Crystal & Space group & Case & Theory & Remark & Result & expt. \\
\hline
MgSbO2F & P21/m & +2% uniaxial strain along [001], other dimensions held & r2SCAN+rVV10+SOC & - & ΔE vs. the undeformed cell 2.410 meV/atom; uniaxial stress σ (positive in tension) 2.907 GPa & - \\
rhombohedral Al3 Ga2 P1 Sb4 & R3m, #160 & +1.5% shear strain between [0001] and [11-20] & HSE06 & - & theoretical smallest direct gap 0.661 eV; ΔE vs. the undeformed cell 0.617 meV/atom; σ_shear 0.483 GPa & - \\
rhombohedral Rh3 Zr1 & R3̄m, #166 & - & r2SCAN & - & unit-cell edge length a 5.558 Å; cell length c 6.804 Å; calculated density 10.95 g cm⁻³; mean nearest-neighbour (NN) spacing 2.778 Å; mean interatomic distance between zirconium and its 12 nearest neighbouring atoms 2.779 Å & - \\
rhombohedral Sb2 Se2 Te1 & R3m, #160 & -2% uniaxial strain along [0001] & r2SCAN+D3(BJ) & - & volume 28.5 Å³ per atom & unstrained Sb2 Se2 Te1 (R3m): volume 28.79 Å³/atom (diffraction) \\
In3Ga2P4Sb & R3m & - & r2SCAN & without LO-TO splitting & top zone-centre optical mode 359 1/cm & - \\
monoclinic Bi1 Br1 Ca1 S2 & C2/m, #12 & +3% biaxial strain in the (010) plane & r2SCAN & - & static dielectric constant ε0 17.6 & - \\
LiAcPH & P4/nmm & - & PBEsol & - & hole effective mass (harmonic mean over directions) 0.408 mₑ; VRH shear modulus G 36.87 GPa; isotropic Young's modulus in the Voigt–Reuss–Hill (VRH) scheme 91.19 GPa; elastic constant C11 149.8 GPa; elastic constant C12 29.25 GPa & - \\
tetragonal Co3 Ir3 Mo1 Ti1 & P4̄m2, #115 & - & r2SCAN+rVV10 & - & heat of formation -0.27 eV atom⁻¹ & - \\
monoclinic Ag1 B1 Se2 & Cc, #9 & - & r2SCAN & - & heat of formation -0.11 eV atom⁻¹ & - \\
tetragonal F4 In2 Sn1 & I4/mmm, #139 & - & rVV10 & - & min. optical phonon freq. at Γ (imag. as negative) 43.73 1/cm & - \\
tetragonal Pb5 Si2 Sn1 & I4̄, #82 & - & vdW-DF-cx & - & DOS near EF (about ±0.4 eV) 0.208 states/eV per atom & - \\
Zr2Co & I4/mcm & - & TPSS & doubtful: it includes the strain energy of another functional's geometry & heat of formation -0.25 eV atom⁻¹ & formation enthalpy -79.3 kJ/mol (by direct synthesis calorimetry) \\